Simulation summary

| Crystal | Symmetry | System | Method | Volume [A^3/atom] | experiment |
|---|---|---|---|---|---|
| tetragonal Pt5RuZn4 | P4/mmm | - | DFT-r2SCAN | 14.5 | - |
| monoclinic Ag2Sn2SiGeSe8 | C2 | (010)-plane biaxial strain: -1% | DFT-PBEsol | 27.9 | - |
| epsilon-Ti2N | P42/mnm | - | SevenNet-l3i5 (machine-learned potential) | 12.4 | volume 12.37 Å³/atom (diffraction) |
| monoclinic TiMoReS6 | Cm | +2.4% [100] uniaxial strain | r2SCAN+D3(BJ) | 18.1 | - |